Compound	Symmetry	Case	Theory	Remark	Result	experiment
TaCu5	Cmmm	-	r2SCAN+D3(BJ)-ATM	-	average DOS within approximately ±0.2 eV of the Fermi level 0.542 states/eV per atom	-
GdNi2P2	I4/mmm	-	EV93	-	average DOS within approximately ±0.2 eV of the Fermi level 0.331 states/eV per atom; spin polarization P close to the Fermi level 0.34 %; largest atomic spin magnetic moment 6.742 Bohr magnetons	-
HfInTe2	R-3m	keeping the HfInSe2 lattice	mBEEF	-	average DOS within approximately ±0.2 eV of the Fermi level 0.467 states/eV per atom; average Fermi velocity 6.917 10⁵ m/s	-
PdCuAsO	P4/nmm	-0.75% biaxial strain in the (001) plane	MS-B86bl	-	average DOS within approximately ±0.2 eV of the Fermi level 0.531 states/eV per atom	-
Pt5Pd2Zn	I4/mmm	-2.4% biaxial strain in the (100) plane	DFT (r2SCAN)	-	average DOS within approximately ±0.2 eV of the Fermi level 0.927 states/eV per atom; E(ε) − E(0) 13.74 meV atom⁻¹; mean in-plane stress (negative in compression) -6.424 GPa	-
TaWNiAl	F-43m	-	DFT (LDA)	-	average DOS within approximately ±0.2 eV of the Fermi level 0.668 states/eV per atom; average Fermi velocity 2.130 10⁵ m/s	-
Nb6MgPd3	Amm2	-	r2SCAN+SOC	-	average DOS within approximately ±0.2 eV of the Fermi level 0.736 states/eV per atom	-
MnPd3Ni4	I4/mmm	-	optB88-vdW	-	average DOS within approximately ±0.2 eV of the Fermi level 1.268 states/eV per atom; spin polarization P close to the Fermi level -33.99 %; largest atomic spin magnetic moment 3.417 Bohr magnetons	-
Sc5PdSn4	P4/mmm	-	DFT-PBEsol	-	average DOS within approximately ±0.2 eV of the Fermi level 0.912 states/eV per atom	-
Ni2CrS4	I-42m	-	DFT (LDA)	-	average DOS within approximately ±0.2 eV of the Fermi level 0.843 states/eV per atom	-
Hf3Zr3GeSi2	P-62m	(11-20) biaxial strain, ε = +1.5%	mBEEF	-	average DOS within approximately ±0.2 eV of the Fermi level 0.589 states/eV per atom	-
HfTiRuCo	P4mm	-	TM	-	average DOS within approximately ±0.2 eV of the Fermi level 0.750 states/eV per atom; average Fermi velocity 3.056 10⁵ m/s	-
D022 VPt3	-	-	OFR2	-	average DOS within approximately ±0.2 eV of the Fermi level 0.845 states/eV per atom; average Fermi velocity 3.520 10⁵ m/s; spin polarization P close to the Fermi level 37.64 %; largest atomic spin magnetic moment 1.006 Bohr magnetons	VPt3 (phase not stated): ordered moment 1 μB (for V, 1.7 K, atomically ordered)
Y2Au5P2	P4/mmm	-	hybrid DFT (HSE06)	-	average DOS within approximately ±0.2 eV of the Fermi level 0.364 states/eV per atom	-
Mn3Sn	Fm-3m	-	BLYP	not the ground state	average DOS within approximately ±0.2 eV of the Fermi level 1.308 states/eV per atom; average Fermi velocity 1.544 10⁵ m/s; spin polarization P close to the Fermi level 17.50 %; largest atomic spin magnetic moment 2.503 Bohr magnetons	Mn3Sn (P63/mmc): ordered moment 2.54 μB (single crystal, for Mn, single-crystal neutron diffraction at 300 K)
Co5NiGe4	Pm	-	DFT (r2SCAN)	-	average DOS within approximately ±0.2 eV of the Fermi level 0.572 states/eV per atom; spin polarization P close to the Fermi level -28.42 %; largest atomic spin magnetic moment 1.430 Bohr magnetons	-
V5Zn2Al	I4/mmm	-	DFT (LDA)	-	average DOS within approximately ±0.2 eV of the Fermi level 0.953 states/eV per atom	-
TiRuNiSi3	R3m	-	DFT (LDA)	-	average DOS within approximately ±0.2 eV of the Fermi level 0.441 states/eV per atom	-
Mg4LaAl3	P4/mmm	(100) biaxial strain, ε = -1%	DFT (r2SCAN)	-	average DOS within approximately ±0.2 eV of the Fermi level 0.351 states/eV per atom; E(ε) − E(0) 1.435 meV atom⁻¹; mean in-plane stress (negative in compression) -1.006 GPa	-
Ti7AlN2	Fm-3m	-	BEEF-vdW	-	average DOS within approximately ±0.2 eV of the Fermi level 1.049 states/eV per atom; GH 73.51 GPa; modulus of elasticity (Hill average) 191.3 GPa; elastic modulus C11 255.6 GPa; elastic modulus C12 113.2 GPa; elastic modulus C44 75.06 GPa	-
PdPt4Ni3	I4/mmm	+1.5% biaxial strain in the (110) plane, other dimensions held	hybrid DFT (HSE06)	-	average DOS within approximately ±0.2 eV of the Fermi level 0.426 states/eV per atom; spin polarization P close to the Fermi level -35.96 %; largest atomic spin magnetic moment 1.418 Bohr magnetons	-
K2WCl4I2	I4/mmm	-	vdW-DF3-opt2	-	average DOS within approximately ±0.2 eV of the Fermi level 1.084 states/eV per atom	-
Fe6CoGe	P4/mmm	-	v2-sregTM	-	average DOS within approximately ±0.2 eV of the Fermi level 0.730 states/eV per atom; spin polarization P close to the Fermi level -41.72 %; largest atomic spin magnetic moment 2.418 Bohr magnetons	-
MoPd4	I4/m	+3% biaxial strain in the (001) plane	vdW-DF3-opt2	-	average DOS within approximately ±0.2 eV of the Fermi level 0.808 states/eV per atom	-